Computed values

Compound & Symmetry & System & Functional & Result & experimental value \\
\hline
Ca(AsF$_6$)$_2$ (calcium hexafluoroarsenate) & P$\bar{4}$m2, #115 & - & G₀W₀@r²SCAN & calculated G₀W₀ gap 11.17 eV & - \\
ZnBeO$_2$ & Pna2$_1$, #33 & - & G₀W₀@r²SCAN & calculated G₀W₀ gap 5.74 eV & - \\
LuGa(BO$_3$)$_2$ & R$\bar{3}$, #148 & - & G₀W₀@r²SCAN & calculated G₀W₀ gap 7.97 eV & - \\
Zn$_3$BeTe$_4$ & P$\bar{4}$3m, #215 & - & G₀W₀@r²SCAN & calculated G₀W₀ gap 3.16 eV & - \\
MgBe2Te3 & Cc & - & G₀W₀@r²SCAN & calculated G₀W₀ gap 3.34 eV & - \\
MgZnO$_2$ & Pmc2$_1$, #26 & - & G₀W₀@r²SCAN & calculated G₀W₀ gap 4.75 eV & Mg0.5Zn0.5O (alloy): band gap 4.5 eV (film) \\
CdBe$_4$Te$_5$ & I$\bar{4}$, #82 & - & G₀W₀@r²SCAN & calculated G₀W₀ gap 3.34 eV & - \\
Cs$_2$CuNbSe$_4$ & Fddd, #70 & - & G₀W₀@r²SCAN & calculated G₀W₀ gap 2.80 eV & - \\
rhombohedral antimony telluride & - & - & G₀W₀@r²SCAN & calculated G₀W₀ gap 0.46 eV & band gap 0.3 eV (300 K) \\
α-Ga$_4$GeO$_8$ & C2/m, #12 & - & G₀W₀@r²SCAN & calculated G₀W₀ gap 5.08 eV & - \\
InNbO4 & P2/c & - & G0W0 for the filled bands (from r²SCAN, with r²SCAN's spin-orbit coupling) & calculated G₀W₀ gap 5.13 eV; upper valence bandwidth (G₀W₀) 5.85 eV; calculated G0W0 band gap minus upper valence band width -0.72 eV & - \\
Y2HfS5 & Pnma & - & G₀W₀@r²SCAN & calculated G₀W₀ gap 2.33 eV & - \\
ZnCN2 & R-3m & - & G₀W₀@r²SCAN & calculated G₀W₀ gap 4.09 eV & ZnCN2 (I-42d): band gap 4.32 eV (indirect gap) \\
ZnGaAsS & R3m, #160 & against: water & G₀W₀@r²SCAN & calculated G₀W₀ gap 1.72 eV & - \\
Sc2Br3 & C2/m & - & G₀W₀@r²SCAN & calculated G₀W₀ gap 1.37 eV & - \\
GaAl$_2$As$_3$ & Cc, #9 & - & G₀W₀@r²SCAN & calculated G₀W₀ gap 2.38 eV & - \\